DFT results

- NiV11O18 (P1): r2SCAN+U energy of formation -2.42 eV/atom
- Gd3SbO3 (C2/m, #12): r²SCAN energy of formation -3.03 eV/atom
- Ti4MnSb2 (I4/mcm): r²SCAN energy of formation -0.46 eV/atom
- Ni15NbSb4 (C2/m, #12): r²SCAN energy of formation -0.12 eV/atom
- Heusler AlMnFe2: OFR2 energy of formation -0.19 eV/atom
- Ag2CaS2 (P-3m1, #164): r²SCAN energy of formation -1.04 eV/atom
- Sc2NS (P63/mmc): r²SCAN energy of formation -2.11 eV/atom
- Sn3Se4 (Pbam, #55): r2SCAN+rVV10 energy of formation -0.43 eV/atom
- Sn2Ti (Fddd, #70): r²SCAN energy of formation -0.21 eV/atom
- Ce3Si2 (P4/mbm): r²SCAN energy of formation -0.64 eV/atom
- Mg3Si9B36C (R3m): r²SCAN energy of formation -0.14 eV/atom
- Ti3ZrAs4 (P3m1, #156): r²SCAN energy of formation -1.12 eV/atom
- Al2SiTe (I-42d, #122): r²SCAN energy of formation -0.20 eV/atom
- wurtzite ZnTe (P63mc): HSE06+D3 energy of formation -0.52 eV/atom; vs measured: ZnTe (zincblende, F-43m): formation enthalpy = -120.5 kJ/mol (298 K)
- Mg2BaP2 (P-3m1, #164): r2SCAN0 energy of formation -1.18 eV/atom
- ZnNi3YB (P6/mmm, #191): r²SCAN energy of formation -0.53 eV/atom
- SrBrCl (Pnma): r2SCAN+rVV10 energy of formation -2.64 eV/atom
- ZrSeS (P21/m, #11): r2SCAN+rVV10 energy of formation -1.68 eV/atom
- YMgCo2Ni2 (Imm2): r²SCAN energy of formation -0.19 eV/atom
- NaGe3P3 (Pmc21, #26): r²SCAN energy of formation -0.22 eV/atom
- SnAu2Sc2 (P4/mbm, #127): r²SCAN energy of formation -0.81 eV/atom
- Al4Co5Ge (P4/mmm, #123): r²SCAN energy of formation -0.41 eV/atom
- NbZrB2 (Amm2, #38): r²SCAN energy of formation -0.79 eV/atom
- NiAs-type SnCu: r²SCAN energy of formation 0.01 eV/atom
- CuAg2AsS4 (I-42m, #121): r²SCAN energy of formation -0.16 eV/atom
- ZrPd15In4 (P4/mmm): r²SCAN energy of formation -0.56 eV/atom
- K2Te2 (P63/mmc): HSE06 energy of formation -0.96 eV/atom
- Cu2SrO2 (I41/amd, #141): r2SCANh energy of formation -1.55 eV/atom
- Fe11O12 (P-1, #2): r2SCAN+U energy of formation -1.47 eV/atom
- CrTiAs (P-62m, #189): r²SCAN energy of formation -0.62 eV/atom
- AlFe3Li4O8 (R-3m, #166): r2SCAN+U energy of formation -2.19 eV/atom
- LiAlO2 (P41212): r²SCAN energy of formation -2.96 eV/atom; vs measured: formation enthalpy = -1190 kJ/mol (298 K, Kubaschewski's thermochemical tables)